First-principles data

DFT (PBEsol) predicts that ScZrN in P-6m2 has a bulk modulus of 127 GPa.

PET-OMAD-S+D3(BJ) (machine-learned potential) gives NiAs-type BaO in P63/mmc a minimum optical phonon frequency ω_min at the Γ point (imaginary modes negative) of 86.40 1/cm, an average lattice thermal conductivity at 300 K of 5.364 W m-1 K-1, a κL (⊥ c, 300 K) of 4.727 W m-1 K-1, a lattice thermal conductivity parallel to c (300 K) of 6.636 W m-1 K-1 and an average lattice thermal conductivity of the isotopically pure crystal at 300 K of 5.378 W m-1 K-1. Experimentally, BaO (Fm-3m) has a thermal conductivity of 2.3 W/(m K) (300 K) and a thermal conductivity of 3 W/(m K) (300 K, experimental value quoted from Landolt-Börnstein).

DFT (PBEsol) predicts that MgY₂Al in Immm has an atomic volume of 24.2 A^3/atom.

DFT (LDA) gives Ti2SSeTe2 in P3m1 (-3.6% biaxial strain in the (0001) plane) a density of electronic states g(E) within roughly 0.2 eV on either side of the Fermi level of 0.519 states/eV per atom, a strain energy of 23.60 meV per atom and an average in-plane normal stress (+ tensile, − compressive) of -4.954 GPa.